Calculated properties

We ran PBE+D3 on a 2D form of ordered GaTe0.5Se0.5 in P3m1 (3-layer slab) and found that its calculated E_gap is 0.76 eV. When GaTe0.5Se0.5 (alloy, monoclinic, C2/m) is measured, the band gap is 1.8 eV (nanostructure, photoluminescence).